{"formula": "hcp Re", "sg": "#194", "expt.": "Young's modulus = 466 GPa (hcp), Poisson's ratio = 0.26 (polycrystal, 298 K), C11 = 618.2 GPa (hexagonal, single crystal, 298 K), C12 = 275.3 GPa (hexagonal, single crystal, 298 K), C13 = 207.8 GPa (hexagonal, single crystal, 298 K), C33 = 683.5 GPa (hexagonal, single crystal, 298 K)", "xc": "r²SCAN", "isotropic modulus of elasticity E [GPa]": 473, "Poisson's ratio of a randomly oriented polycrystal": 0.299, "c11 [GPa]": 657, "c12 [GPa]": 291, "c13 [GPa]": 228, "c33 [GPa]": 716}
{"formula": "Co3O4", "sg": "#227", "expt.": "Young's modulus = 219 GPa (polycrystal, 295 K, resonant ultrasound spectroscopy), Poisson's ratio = 0.308 (polycrystal, 295 K, resonant ultrasound spectroscopy)", "xc": "r²SCAN", "isotropic modulus of elasticity E [GPa]": 237, "Poisson's ratio of a randomly oriented polycrystal": 0.326, "c11 [GPa]": 314, "c12 [GPa]": 185, "c13 [GPa]": 185, "c33 [GPa]": 314}
{"formula": "rock-salt TiC", "sg": "Fm-3m", "expt.": "Young's modulus = 430 GPa (298 K)", "xc": "r²SCAN", "isotropic modulus of elasticity E [GPa]": 465}
{"formula": "α-WB", "sg": "#141", "expt.": "WB (β, orthorhombic Bf CrB-type, Cmcm): Young's modulus = 608 GPa", "xc": "r²SCAN", "isotropic modulus of elasticity E [GPa]": 551, "Poisson's ratio of a randomly oriented polycrystal": 0.248, "c11 [GPa]": 599, "c12 [GPa]": 244, "c13 [GPa]": 242, "c33 [GPa]": 622}
{"formula": "α-Ti", "sg": "P63/mmc", "expt.": "Young's modulus = 107 GPa (>99% pure), C12 = 92 GPa (hcp, single crystal, 298 K), C13 = 69 GPa (α, hexagonal close-packed, single crystal, 298 K, adiabatic), C44 = 46.5 GPa (experimental value quoted from Landolt-Börnstein), C66 = 35.2 GPa (single crystal)", "xc": "r²SCAN", "isotropic modulus of elasticity E [GPa]": 140, "c12 [GPa]": 86.7, "c13 [GPa]": 76.0, "c44 [GPa]": 52.1, "c66 [GPa]": 51.7}
{"formula": "ZrW2O8", "sg": "P213", "expt.": "C12 = 75.5 GPa (0 K, resonant ultrasound), C44 = 26.2 GPa (alpha, cubic, single crystal, 300 K, pulse-echo ultrasound)", "xc": "r²SCAN", "isotropic modulus of elasticity E [GPa]": 87.6, "Poisson's ratio of a randomly oriented polycrystal": 0.354, "c12 [GPa]": 71.8, "c13 [GPa]": 71.8, "c44 [GPa]": 27.2, "c66 [GPa]": 27.2}
{"formula": "Ca4GdO(BO3)3", "sg": "#8", "xc": "r²SCAN", "isotropic modulus of elasticity E [GPa]": 116, "c12 [GPa]": 68.6, "c13 [GPa]": 85.2, "c33 [GPa]": 168, "c66 [GPa]": 52.5}
{"formula": "antifluorite Be2B", "xc": "r²SCAN", "isotropic modulus of elasticity E [GPa]": 282, "Poisson's ratio of a randomly oriented polycrystal": 0.180, "c11 [GPa]": 270, "c12 [GPa]": 85.6, "c13 [GPa]": 85.6, "c33 [GPa]": 270}
{"formula": "B2 MgAg", "sg": "Pm-3m", "expt.": "C11 = 83.8 GPa (beta', single crystal, 300 K), C12 = 56.4 GPa (at 300 K, by ultrasonic pulse-echo, on a single crystal)", "xc": "r²SCAN", "isotropic modulus of elasticity E [GPa]": 84.1, "Poisson's ratio of a randomly oriented polycrystal": 0.306, "c11 [GPa]": 91.8, "c12 [GPa]": 62.3, "c13 [GPa]": 62.3, "c33 [GPa]": 91.8}
{"formula": "Ti2InC MAX phase", "xc": "r²SCAN", "isotropic modulus of elasticity E [GPa]": 253, "c11 [GPa]": 305, "c12 [GPa]": 71.0, "c13 [GPa]": 56.9, "c33 [GPa]": 264, "c44 [GPa]": 92.8}
{"formula": "rock-salt RbCl", "sg": "Fm-3m", "expt.": "Young's modulus = 21 GPa (cubic, polycrystal, 293 K)", "xc": "r²SCAN", "isotropic modulus of elasticity E [GPa]": 21.5}
{"formula": "alpha-Mg3Bi2", "sg": "P-3m1", "expt.": "Young's modulus = 36 GPa (by resonant ultrasound spectroscopy)", "xc": "r²SCAN", "isotropic modulus of elasticity E [GPa]": 45.1, "Poisson's ratio of a randomly oriented polycrystal": 0.318, "c11 [GPa]": 71.1, "c12 [GPa]": 35.4, "c13 [GPa]": 20.1, "c33 [GPa]": 78.6}
{"formula": "cubic perovskite TlMnCl3", "sg": "Pm-3m", "xc": "r²SCAN", "isotropic modulus of elasticity E [GPa]": 49.9, "c11 [GPa]": 67.7, "c12 [GPa]": 25.2, "c13 [GPa]": 25.2, "c33 [GPa]": 67.7, "c44 [GPa]": 18.2}